crystal, space group, case, experiment, method, remark, result
LiMgRh₈Zn₂Ga₄, I4/mmm, -, -, r2SCAN, -, density of states within about 0.4 eV of the Fermi energy 0.363 states/eV per atom
LaZnGa, P6₃/mmc, -, -, PBEsol, -, heat of formation -0.53 eV per atom
nickel germanide, Pm-3m, -, -, r2SCAN, -, compression modulus 153 GPa
VMoWReSe₈, Pmm2, -, -, vdW-DF, -, density of states within about 0.4 eV of the Fermi energy 0.541 states/eV per atom
W3Ti2Si2C7, R3m, -1% uniaxial strain along [0001], -, r2SCAN, -, density of states within about 0.4 eV of the Fermi energy 0.370 states/eV per atom; E_strain 0.957 meV/atom; applied uniaxial stress (σ > 0 for tension) -2.696 GPa
BiVCl₆, R-3, "ε_[0001] = +1%, uniaxial", -, r2SCAN, -, atomic volume 25.1 Å^3/atom
Ni₃Au₃Sn₂, Pm, +0.8% (001) biaxial strain, -, PET-OMat-S (machine-learned potential), -, E_strain 0.857 meV/atom; average in-plane stress (tensile positive) 1.045 GPa
Pu3Sn, P4mm, -, -, HSE03, -, calculated band gap E_g 0.00 eV
TaAlW₂Mo₂, I4/mmm, -, -, PBEsol, -, atomic volume 15.7 Å^3/atom
VTeS, P2/m, alternating spin-up and spin-down (010) planes, -, r2SCAN, -, density of states within about 0.4 eV of the Fermi energy 0.585 states/eV per atom; spin polarisation near the Fermi level 3.25 %; largest local magnetic moment (spin contribution) 1.252 μ_B
Bi₃Se₄, R-3m, -, "formation enthalpy = -204.5 kJ/mol (powder, 298 K, EMF of concentration cells)", SOGGA, doubtful: it includes the strain energy of another functional's geometry, heat of formation -0.30 eV per atom
GeI2, P63mc, -, -, EV93, -, electron band mass 0.35 m0
SnWS₂Se₂, Pm, pressurized to 4 GPa, -, r2SCAN+rVV10, -, calculated band gap E_g 0.00 eV
Hf₂Ni₂GaBi, P-4m2, -, -, PET-OMat-S+D3(BJ) (machine-learned potential), -, heat of formation -0.47 eV per atom
CrHgO₂, R-3m, ↑↑↓↓ spin order, -, mBEEF, -, net magnetic moment μ 0.00 μB/atom
Mn3GeSn2, P6/mmm, spins ferromagnetic, -, r2SCAN, -, unit-cell edge length a 5.201 Å; cell length c 4.632 Å; calculated density 7.266 g/cm^3; mean nearest-neighbour (NN) spacing 2.654 Å